Computed values

Crystal	Symmetry	System	Theory	Remark	Result	experimental value
cadmium tin arsenide (CdSnAs2)	No. 160	-	GGA-PBEsol	-	volumetric mass density 5.604 g cm⁻³; avg. NN distance rNN 2.605 angstrom; a-axis lattice constant 4.327 angstrom; c-axis length 20.89 angstrom; avg. NN distance at the As site (4 neighbors) 2.645 angstrom	CdSnAs2 (chalcopyrite, I-42d): density 5.72 g/cm³
GaPb2SbO6	No. 123	-	GGA-PBE	-	volumetric mass density 8.944 g cm⁻³; avg. NN distance rNN 2.133 angstrom; a-axis lattice constant 4.002 angstrom; c-axis length 8.137 angstrom; avg. NN distance at the Sb site (6 neighbors) 1.996 angstrom	-
TaReS2Se2	P3m1	-	rev-vdW-DF2	-	volumetric mass density 8.270 g cm⁻³; avg. NN distance rNN 2.478 angstrom; a-axis lattice constant 3.349 angstrom; c-axis length 12.18 angstrom; avg. NN distance at the Ta site (6 neighbors) 2.531 angstrom	-
tantalum zirconium titanium silicide (TaZr4Ti3Si8)	No. 6	-	GGA-PBE	-	volumetric mass density 5.788 g cm⁻³; avg. NN distance rNN 2.546 angstrom; a-axis lattice constant 6.768 angstrom; unit cell dimension b 3.745 angstrom; c-axis length 10.35 angstrom; conventional unit-cell parameter β 90.00 deg	-
ScInSbI	No. 187	-	rev-vdW-DF2	-	volumetric mass density 5.411 g cm⁻³; avg. NN distance rNN 2.931 angstrom; a-axis lattice constant 3.754 angstrom; c-axis length 20.54 angstrom; avg. NN distance at the Sb site (4 neighbors) 2.900 angstrom	-
HfGeO4	No. 65	-	GGA-PBEsol	-	volumetric mass density 7.983 g cm⁻³; avg. NN distance rNN 1.937 angstrom; a-axis lattice constant 6.500 angstrom; unit cell dimension b 6.627 angstrom; c-axis length 3.043 angstrom; avg. NN distance at the Hf site (6 neighbors) 2.056 angstrom	-
Li3Ag intermetallic	No. 225	-	GGA-PBEsol	-	volumetric mass density 3.310 g cm⁻³; avg. NN distance rNN 2.757 angstrom; a-axis lattice constant 6.368 angstrom; shortest interatomic distance involving Ag 2.757 angstrom	a = 6.515 Å (X-ray powder diffraction)
CaAuGe	P-62m	-	r²SCAN	-	volumetric mass density 8.204 g cm⁻³; avg. NN distance rNN 2.806 angstrom; a-axis lattice constant 7.023 angstrom; c-axis length 4.402 angstrom; avg. NN distance at the Au site (12 neighbors) 3.083 angstrom	-
LiAsF6	No. 148	(0001) plane strained biaxially by -1.6%	r²SCAN	doubtful: the pseudopotential, basis or grid may have caused an error	volumetric mass density 3.704 g cm⁻³	-
lead strontium niobium oxide (PbSrNb2O6)	No. 123	-	GGA-PBE	-	volumetric mass density 7.088 g cm⁻³; avg. NN distance rNN 2.198 angstrom; a-axis lattice constant 4.073 angstrom; c-axis length 8.143 angstrom; avg. NN distance at the Nb site (6 neighbors) 2.036 angstrom	-
molybdenum zirconium nitride (Mo2ZrN3)	No. 187	-	GGA-PBE	-	volumetric mass density 8.377 g cm⁻³; avg. NN distance rNN 2.173 angstrom; a-axis lattice constant 2.977 angstrom; c-axis length 16.79 angstrom	-
lithium tantalum oxide (Li5TaO5)	No. 12	-	GGA-PBEsol	-	volumetric mass density 4.615 g cm⁻³; avg. NN distance rNN 1.959 angstrom; a-axis lattice constant 9.693 angstrom; unit cell dimension b 3.998 angstrom; c-axis length 5.792 angstrom; conventional unit-cell parameter β 108.6 deg	-
magnesium selenide (MgSe)	No. 186	-	GGA-PBE	-	volumetric mass density 3.187 g cm⁻³; avg. NN distance rNN 2.594 angstrom; a-axis lattice constant 4.243 angstrom; c-axis length 20.71 angstrom; avg. NN distance at the Se site (4 neighbors) 2.595 angstrom	MgSe (cubic): density 4.2 g/cm³
TaRu2 intermetallic	No. 227	-	GGA-PBEsol	-	volumetric mass density 14.04 g cm⁻³; avg. NN distance rNN 2.666 angstrom; a-axis lattice constant 7.129 angstrom; avg. NN distance at the Ru site (6 neighbors) 2.521 angstrom	-
iron chromium selenide (FeCr2Se4)	No. 227	-	r²SCAN	-	volumetric mass density 5.455 g cm⁻³; avg. NN distance rNN 2.459 angstrom; a-axis lattice constant 10.50 angstrom; avg. NN distance at the Se site (4 neighbors) 2.512 angstrom	FeCr2Se4 (monoclinic, NiAs-related, C2/m): density 5.71 g/cm³ (X-ray)
bismuth oxide (Bi2O3)	No. 227	-	r²SCAN+D3(BJ)	-	volumetric mass density 8.848 g cm⁻³; avg. NN distance rNN 2.117 angstrom; avg. NN distance at the Bi site (3 neighbors) 2.117 angstrom	Bi2O3 (α (bismite), P21/c): density 9.371 g/cm³ (X-ray)